crystal, space group, case, theory, remark, result, experiment
CaCu5O6, P3m1, -, PBE, -, calculated band gap 0.00 eV, -
Al1 As2 Ga5 P4, P3m1, "uniaxial strain ∥ [112̄0]: +1.6%, transverse dimensions constant", HSE06@PBE, -, calculated band gap 1.05 eV, -
GaInBN3, P3m1, -, r2SCAN, -, calculated smallest direct gap 1.050 eV, -
hexagonal diamond (carbon), -, -, LDA, -, volume 5.6 Å³ per atom, volume 5.56 Å³/atom (diffraction)
As₂Te₃ (arsenic(III) telluride), -, "ultrathin sheet, uniaxial strain of +0.75% parallel to the shortest primitive vector", PET-MAD-S 1.6+D3(BJ) (machine-learned potential), without LO-TO splitting, top optical phonon 211 cm⁻¹, -
Ge3Si, C2/m, -1.6% biaxial strain in the (100) plane, Tersoff (force field), -, lowest optical phonon at the zone centre (negative if imaginary) 163.1 cm⁻¹, -
Eu3 Ga1 O1, Pm3̄m, -, SevenNet-0 (machine-learned potential), -, shear modulus (Hill average) 26.66 GPa; Young's modulus (Hill average) 69.58 GPa; elastic constant C11 104.0 GPa; elastic constant C12 37.29 GPa; elastic constant C44 22.93 GPa; Poisson's ratio (Hill average) 0.305, -
ZrSnS2Se2, -, "sheet, +1.5% biaxial strain in its plane", SCAN, doubtful, electron affinity 6.20 eV, -
ScNbO₄ (scandium orthoniobate), P4̄m2, under 16 GPa, HSE06, -, calculated smallest direct gap 3.683 eV, "ScNbO4 (monoclinic wolframite-type, P2/c) at ambient pressure: band gap 4.8 eV (powder, UV-vis diffuse reflectance)"
Ga5 In1 N6, Cm, -1% (001) biaxial strain, PET-OMat-S (machine-learned potential), -, "energy relative to the unstrained cell 2.426 meV/atom; mean in-plane stress, positive in tension -3.136 GPa", -
Sb₂S₃ (antimony(III) sulfide), R3̄m, -, PBE+D3(BJ), -, volume 23.6 Å³ per atom, "Sb2S3 (Pnma): volume 24.22 Å³/atom (128 K, diffraction)"
Nb₂O₅ (niobia), Pbam, -, LDA, -, volume 16.2 Å³ per atom, Nb2O5 (C2/c): volume 11.91 Å³/atom (diffraction)
In3 Ni2 Pd1, Cmmm, +2% (001) biaxial strain, r2SCAN, -, longest distance from Pd to its first shell of neighbours 2.760 Å; strain normal to the (001) plane -1.260 %, -
AlYO3, P3m1, -, PBE, -, hole mass (harmonic mean over directions) 1.387 m_e, -
Cr3V3C4, P-3m1, at 5 GPa, MACE-MPA-0 (machine-learned potential), -, volume 9.8 Å³ per atom, -
Re4 S3 Se2 Te3, P3m1, -, PBE+D3(BJ), -, density 9.640 g/cm³; mean distance to the nearest neighbour 2.532 Å; lattice constant a 3.284 Å; lattice constant c 25.49 Å; mean distance from the Re site to its 6 nearest neighbours 2.551 Å, -